Computed values

1. Ru2Pt in R32: optB86b-vdW DOS within ~0.2 eV of EF 1.073 states/eV per atom
2. SnGe2 in Pnnm: r2SCAN DOS within ~0.2 eV of EF 0.448 states/eV per atom
3. FeRhPtAl in Pmmm: PBEsol DOS within ~0.2 eV of EF 0.821 states/eV per atom, average Fermi velocity 2.834 10⁵ m/s, spin polarization near the Fermi level -69.59 %, maximum spin magnetic moment on a single atom 2.990 μB
4. CoAl in R-3m, +1.5% uniaxial strain along [11-20]: PBE DOS within ~0.2 eV of EF 0.865 states/eV per atom, average Fermi velocity 3.531 10⁵ m/s, spin polarization near the Fermi level -30.23 %, maximum spin magnetic moment on a single atom 0.673 μB
5. Hf5C4N in R-3m: PBEsol DOS within ~0.2 eV of EF 0.156 states/eV per atom
6. antiperovskite Cr3GaN: PBEsol DOS within ~0.2 eV of EF 0.982 states/eV per atom
7. SbNbSe4, two-dimensional (2D) nanosheet: RPBE DOS within ~0.2 eV of EF 0.220 states/eV per atom
8. FeSe, sheet, +2% uniaxial strain along a shortest lattice vector: PW91 (remark: doubtful) DOS within ~0.2 eV of EF 0.697 states/eV per atom
9. Co2Ni2GeSi3 in Pm: PBE DOS within ~0.2 eV of EF 0.341 states/eV per atom
10. MnFePd6 in Fm-3m, +3% biaxial strain in the (001) plane: PBEsol DOS within ~0.2 eV of EF 0.759 states/eV per atom, maximum spin magnetic moment on a single atom 3.877 μB, E_strain 13.61 meV/atom, average in-plane stress (tensile positive) 4.888 GPa
11. SnPbZrRuO6 in Imm2: PBEsol DOS within ~0.2 eV of EF 0.313 states/eV per atom, spin polarization near the Fermi level -70.54 %, maximum spin magnetic moment on a single atom 1.334 μB
12. HgBa2CdO4 in P4/mmm: PBEsol DOS within ~0.2 eV of EF 0.165 states/eV per atom
13. hcp rhenium, +1.6% uniaxial strain along [1-100], other dimensions held: PBE DOS within ~0.2 eV of EF 0.852 states/eV per atom, E_strain 6.393 meV/atom, longitudinal stress in uniaxial tension (+) or compression (−) 9.140 GPa
14. MgCu2-type BaRh2: PBE DOS within ~0.2 eV of EF 1.344 states/eV per atom, shear modulus (VRH average) 31.99 GPa, Hill-averaged Young's modulus 86.45 GPa, C11 135.7 GPa, C12 77.34 GPa, C44 34.02 GPa
15. RbSb2 in Fd-3m: PBEsol (remark: doubtful) DOS within ~0.2 eV of EF 0.894 states/eV per atom
16. Ge2C3 in R3m, at 4 GPa: r2SCAN+rVV10 DOS within ~0.2 eV of EF 0.150 states/eV per atom
17. SnTe in R-3m: PBE+D3(BJ) (remark: doubtful) DOS within ~0.2 eV of EF 0.065 states/eV per atom
18. TiWTaC3 in P3m1: MS2 DOS within ~0.2 eV of EF 0.350 states/eV per atom
19. PtCu in P-6m2: PBEsol DOS within ~0.2 eV of EF 0.413 states/eV per atom, average Fermi velocity 7.523 10⁵ m/s
20. TaW7 in C2/m, -2.25% biaxial strain in the (001) plane: PBEsol DOS within ~0.2 eV of EF 0.395 states/eV per atom, E_strain 27.37 meV/atom, average in-plane stress (tensile positive) -12.20 GPa
21. NiAs-type platinum monobismuthide: r2SCAN DOS within ~0.2 eV of EF 0.441 states/eV per atom, average Fermi velocity 9.319 10⁵ m/s
22. HfFe2 in Fd-3m: PW91 DOS within ~0.2 eV of EF 0.817 states/eV per atom, spin polarization near the Fermi level -3.60 %, maximum spin magnetic moment on a single atom 1.739 μB
23. ZrTa3Si4 in Pm, at 2 GPa: PBE DOS within ~0.2 eV of EF 0.503 states/eV per atom
24. CaCu5-type ThCo5: PBEsol DOS within ~0.2 eV of EF 1.503 states/eV per atom, spin polarization near the Fermi level -69.12 %, maximum spin magnetic moment on a single atom 1.387 μB [experiment: ordered moment = 1.16 μB (for Co, magnetization)]